| formula | symmetry | system | functional | result | experimental value |
|---|---|---|---|---|---|
| Al7P3As4 | C2 | Zn dopant on an Al site (Zn_Al) (site 2 of 4), site fraction 1/14 | PBE | lattice parameter along the a axis 12.60 Å; lattice parameter b 5.638 Å; length of lattice vector c 8.897 Å; doped-site bond distance d_avg, averaged over the 4 nearest neighbours 2.437 Å; relative change in volume per atom -0.064 % | - |
| chalcopyrite CuInSe2 | I-42d | Ti substituting for In, 1 in 8 | PBEsol | lattice parameter along the a axis 5.746 Å; length of lattice vector c 11.55 Å; doped-site bond distance d_avg, averaged over the 4 nearest neighbours 2.469 Å; relative change in volume per atom -1.061 % | - |
| fluorite-type PtAl2 | Fm-3m | - | r2SCAN | lattice parameter along the a axis 5.901 Å | a = 5.927 Å (polycrystal, Guinier powder XRD) |
| Ga3N2As | P3m1 | Si dopant on a N site (Si_N) (site 1 of 2), site fraction 1/8 | r2SCAN | lattice parameter along the a axis 3.482 Å; length of lattice vector c 8.853 Å; doped-site bond distance d_avg, averaged over the 4 nearest neighbours 2.278 Å; relative change in volume per atom 4.868 % | - |
| IrNiGaBi | Pmn21 | - | r2SCAN | lattice parameter along the a axis 3.939 Å; lattice parameter b 5.282 Å; length of lattice vector c 6.884 Å; mass per unit volume 12.28 g/cm³; mean nearest-neighbor separation 2.525 Å; shortest interatomic distance 2.460 Å | - |
| ZrCoBi | F-43m | Fe dopant on a Co site (Fe_Co), with 6.25% iron | PBEsol | lattice parameter along the a axis 6.142 Å; doped-site bond distance d_avg, averaged over the 8 nearest neighbours 2.651 Å; relative change in volume per atom 0.113 % | - |
| TiMnSi2 | Pmn21 | - | PBEsol | lattice parameter along the a axis 3.758 Å; lattice parameter b 5.772 Å; length of lattice vector c 4.735 Å; mass per unit volume 5.141 g/cm³; mean nearest-neighbor separation 2.398 Å; shortest interatomic distance 2.361 Å | - |
| Ge2STe | Cm | - | PBE | lattice parameter along the a axis 7.470 Å; lattice parameter b 4.030 Å; length of lattice vector c 6.891 Å; mass per unit volume 5.154 g/cm³; mean nearest-neighbor separation 2.601 Å; β (conventional cell) 108.7 ° | - |